Simulation summary

## Au4Se4BrCl3 (space group P1)
HSE06+D3(BJ) results
computed VBM–CBM gap: 1.13 eV

## AuSr2Sb (space group Fm-3m)
RPA@r²SCAN results
formation energy per atom: -1.04 eV atom⁻¹

## MgTi2Pd3 (space group P4/mmm)
GGA-PBEsol results
single-crystal elastic constant C33: 207.1 GPa
single-crystal elastic constant C44: 79.06 GPa
Voigt-Reuss-Hill Poisson ratio ν_VRH: 0.327
speed of sound (longitudinal, polycrystalline): 5.178 km s⁻¹
v_t (polycrystal): 2.627 km s⁻¹
Debye temperature derived from elastic moduli: 353.9 K

## Mn3Si (space group Pm-3n)
HISS results
density of states within about 0.2 eV of the Fermi energy: 0.326 states/eV per atom
spin polarization near the Fermi level: 30.42 %
maximum local spin moment: 4.208 Bohr magnetons
experiment: Mn3Si (Fm-3m): ordered moment = 1.72 μB (single crystal, for Mn, single-crystal neutron diffraction)